Simulation summary

At the DFT (r2SCAN) level, Mn2ZnAs2 (space group Ibam) shows a formation enthalpy of -0.33 eV/atom.

Experiment gives LaRh2 (Fd-3m) a volume of 18.63 Å³/atom (diffraction). At the DFT (r2SCAN) level, LaRh2 (space group I41/amd) shows a mean atomic volume of 22.1 A^3/atom.

When AlPO4 (phase not stated) is measured, the formation enthalpy is -1733.8 kJ/mol (single crystal, 298 K). According to DFT (r2SCAN), Al$_{2}$(P$_{2}$O$_{6}$)(O$_{2}$) (space group P$\bar{1}$) has a formation enthalpy of -2.38 eV/atom.

At the DFT (r2SCAN) level, Ba$_{4}$Zn$_{3}$Fe$_{2}$Si$_{3}$O$_{16}$ (space group P2$_{1}$) shows a G of 33 GPa and an E of 85 GPa.

At the r²SCAN+U level, Cu$_{3}$OCl$_{2}$ (space group C2/c) shows a computed energy band gap of 0.00 eV.

According to r²SCANh, K$_{2}$NaCr$_{3}$H$_{12}$ (space group C2/c) has a mean atomic volume of 11.3 A^3/atom.

At the hybrid DFT (HSE06) level, BPO$_{4}$ (boron phosphate) (space group F$\bar{4}$3m) shows a magnetic moment of 0.00 μB/atom.

According to DFT (r2SCAN), InTaO (space group P4mm) has a formation enthalpy of -1.41 eV/atom.

According to DFT (r2SCAN), MnCo$_{2}$Ga$_{3}$ (space group P4/mmm) has a B$_{0}$ of 129 GPa.

At the DFT (r2SCAN) level, Ca3TiOS4 (space group Cmcm) shows a ρ of 2.70 g cm⁻³, an energy relative to the most stable decomposition products of 89 meV atom⁻¹, a crystal binding energy relative to isolated atoms of 5.20 eV/atom and a DOS at the Fermi level of 0.06 per eV per atom.

According to DFT (r2SCAN), Cu$_{3}$ScO$_{6}$ (space group P6$_{3}$mc) has a magnetic moment of 0.00 μB/atom.

According to DFT (r2SCAN), MgBeH4 (space group Cmcm) (remark: the crystal is unstable) has a reaction energy for H$_{2}$ evolution of 0.20 eV per molecule.